{"formula": "ZrPtGe2", "sg": "Pmn2_1, No. 31", "xc": "MACE-MPA-0 (machine-learned potential)", "Γ-point frequency of the computational cell's topmost phonon branch [cm-1]": 209.5}
{"formula": "HfTiN2", "sg": "P4/mmm, No. 123", "xc": "DFT-PBE", "V/N [Å³/atom]": 11}
{"formula": "SiGe7", "sg": "P-43m, No. 215", "xc": "PW91", "remark": "doubtful: it includes the strain energy of another functional's geometry", "enthalpy of mixing ΔH_mix with respect to pure Fd-3m germanium and Fd-3m silicon [meV/atom]": 10.05}
{"formula": "Ge2SSe", "sg": "P21/m", "case": "sheet, 1 layer", "xc": "PET-MAD-S 1.6 (machine-learned potential)", "remark": "doubtful: it includes the strain energy of another functional's geometry", "ΔH_f [eV/atom]": -0.2}
{"formula": "CdZn4S5", "sg": "R3m", "xc": "PET-OMat-S+D3(BJ) (machine-learned potential)", "bulk modulus B [GPa]": 71}
{"formula": "Sn2SeO3", "sg": "R-3m, No. 166", "case": "substitutional As impurity at the Se site, on 1 of 4 sublattice sites", "xc": "DFT (LDA)", "net spin magnetic moment per cell [μB]": 1, "largest atomic spin magnetic moment [μB]": 0.237}
{"formula": "Sn3PbS4", "sg": "Pm-3m, No. 221", "xc": "DFT-r2SCAN", "ρ_calc [g/cm^3]": 5.727, "mean nearest-neighbour (NN) spacing [Å]": 2.927, "lattice constant a [Å]": 5.853, "mean S–neighbor distance (6 nearest neighbors) [Å]": 2.927}
{"formula": "PtNi3Ge2Si2", "sg": "Amm2", "case": "Sb substituting for Ge (6-fold site), 12.5% Sb", "xc": "DFT-PBE", "lattice constant a [Å]": 3.433, "lattice parameter b [Å]": 6.454, "unit cell dimension c [Å]": 9.847, "mean dopant–neighbour distance over the 6 closest atoms [Å]": 2.546, "change in cell volume per atom [%]": 1.959}
{"formula": "beta-Na3SbS4", "xc": "HSE06@PBE", "computed E_g [eV]": 3.1}
{"formula": "antifluorite Rb2Se", "sg": "Fm-3m", "xc": "DFT-r2SCAN", "electron effective mass m* [m₀]": 0.33}
{"formula": "W2S3Se", "sg": "Pm, No. 6", "xc": "rev-vdW-DF2", "remark": "doubtful", "electron effective mass m* [m₀]": 0.55}
{"formula": "CdZnSeTe (11-20)", "sg": "R3m, No. 160", "case": "4.4 Å slab", "xc": "HSE06@PBE", "computed E_g [eV]": 2.8}
{"formula": "PbZnS2", "sg": "P6_3mc, No. 186", "case": "neutral Pb on the S site (4-fold site), relative to the pure elements, supercell of 32 atoms", "xc": "SevenNet-0 (machine-learned potential)", "remark": "doubtful: it includes the strain energy of another functional's geometry", "formation energy E_f [eV]": 2.4}
{"formula": "beta-NiAl (110)", "case": "6.1 Å slab", "xc": "RPBE", "work function [eV]": 4.6, "experimental value": "work function = 4.81 eV (CsCl structure (B2), (110) face, photoemission low-energy cutoff)"}
{"formula": "HfSe", "sg": "P-6m2, No. 187", "xc": "WC", "DOS within ~0.2 eV of E_F [states/eV per atom]": 0.096}
{"formula": "HfZrTiN3", "sg": "I4mm, No. 107", "case": "neutral Ti vacancy, relative to the pure elements, supercell of 30 atoms", "xc": "MACE-MPA-0 (machine-learned potential)", "formation energy E_f [eV]": 2.1}
{"formula": "TaTi3Se8", "sg": "P-3m1, No. 164", "xc": "PBE+D3(BJ)", "DOS within ~0.4 eV of E_F [states/eV per atom]": 0.378}
{"formula": "Fe3Ga", "case": "(111) slab, thickness ≈ 8 Å, Ni substituted for the outermost Fe", "xc": "DFT-PBE", "work function [eV]": 4.7}
{"formula": "WOS", "sg": "Cmmm", "case": "(100) surface, 6.9 Å film", "xc": "DFT-PBEsol", "mean nearest-neighbour (NN) spacing [Å]": 2.054, "film thickness t from the outermost nuclear positions [Å]": 6.778, "minimum nearest-neighbour distance [Å]": 1.890}
{"formula": "tetragonal Pt2Si (101)", "case": "9.9 Å slab", "xc": "DFT-r2SCAN", "remark": "doubtful: it includes the strain energy of another functional's geometry", "surface energy per unit area [J m-2]": 1.4}
{"formula": "Li4AgCuBi2", "sg": "R3m, No. 160", "case": "substitutional Sn impurity at the Bi site (next to 3 Ag, 1 Cu and 10 Li), 25% Sn substitution", "xc": "vdW-DF-cx", "DOS within ~0.4 eV of E_F [states/eV per atom]": 0.131}
{"formula": "1T-NbSe2", "xc": "r²SCAN+D3(BJ)", "DOS within ~0.4 eV of E_F [states/eV per atom]": 0.521}
{"formula": "rock-salt NaCl (110)", "sg": "Fm-3m, No. 225", "case": "4.0 Å slab", "xc": "DFT-PBE", "mean nearest-neighbour (NN) spacing [Å]": 2.653, "film thickness t from the outermost nuclear positions [Å]": 2.086, "minimum nearest-neighbour distance [Å]": 2.653}
{"formula": "PtPdS4", "case": "neutral Pt vacancy in a sheet, relative to the pure elements, supercell of 36 atoms", "xc": "DFT-PBE", "formation energy E_f [eV]": 4.6}